DFT results

ZnIn2Te4 (space group I-4), at 6 GPa by r2SCAN meta-GGA => electron effective mass 0.35 m_0
Ge2HfSi2Ta (space group C2, monoclinic) by MACE-MPA-0 (machine-learned potential) => softest optical mode frequency at q = 0 (negative if unstable) 94.73 cm⁻¹
Co2HgO3 (space group Cm, monoclinic) by GGA-PBE => ⟨dNN⟩ (Co site, 4-fold coordination) 1.919 Å
Ge-I, at 3 GPa by Tersoff (force field) => mean atomic volume 21.8 Å³/atom; vs measured: Ge (Fd-3m) at ambient pressure: volume = 22.63 Å³/atom (298 K, diffraction)
infinite-layer CaCuO2 by SevenNet-0 (machine-learned potential) => enthalpy of formation -1.81 eV/atom
GeSi2O6 (space group C2), +3% shear strain between [010] and [100] by AM05 (remark: doubtful: it includes the strain energy of another functional's geometry) => elastic strain energy 0.998 meV/atom
Nb4Se3 (space group R-3m, rhombohedral) by rev-vdW-DF2 => mass density 7.852 g cm⁻³, average nearest-neighbor distance 2.664 Å, unit cell dimension a 3.305 Å, lattice constant c 40.82 Å, ⟨dNN⟩ (Nb site, 6-fold coordination) 2.720 Å
chalcopyrite AgAlSe2 (space group I-42d), at 1.5 GPa by GGA-PBE => softest optical mode frequency at q = 0 (negative if unstable) 24.03 cm⁻¹